## SnAu<sub>5</sub> in R32, in the Au<sub>5</sub>Ga lattice
GGA-PBEsol results
electronic DOS in a window of about ±0.2 eV centered on the Fermi energy: 0.252 states/eV per atom

## AlGaInScO<sub>6</sub> in R3, +3% equibiaxial strain in (0001)
GGA-PBE results
computed minimum direct band gap: 2.610 eV

## TaGdO<sub>4</sub> in P2/c, +4.5% biaxial strain in (100), no Poisson relaxation
SevenNet-l3i5 (machine-learned potential) results
energy difference ΔE with respect to the unstrained lattice: 40.40 meV/atom
⟨σ<sub>∥</sub>⟩ (tension positive): 9.661 GPa

## marcasite-type RuSb2 in Pnnm, +1.5% biaxial strain in the (100) plane
PET-OMat-S (machine-learned potential) results
cell volume per atom: 22.2 Å3/atom
observed: unstrained RuSb2 (Pnnm): volume = 21.05 Å³/atom (diffraction)

## NbTiO<sub>4</sub> in P-4m2, pressurized to 1.5 GPa
HSE06 results
net spin moment: 0.17 Bohr magnetons per atom

## NiCu<sub>4</sub>F<sub>7</sub> in F-43m
r²SCAN results
largest on-site spin moment: 1.740 μB

## AlSc<sub>2</sub>N<sub>3</sub> in C2/c
GGA-PBEsol results
remark: doubtful: it includes the strain energy of another functional's geometry
formation energy: -1.98 eV/atom

## cubic TiSrO<sub>3</sub> in Pm-3m, ε = +1.6% along [110], all other strain components zero
rigid-ion Morse (force field) results
energy difference ΔE with respect to the unstrained lattice: 2.940 meV/atom
uniaxial stress (tension positive): 4.792 GPa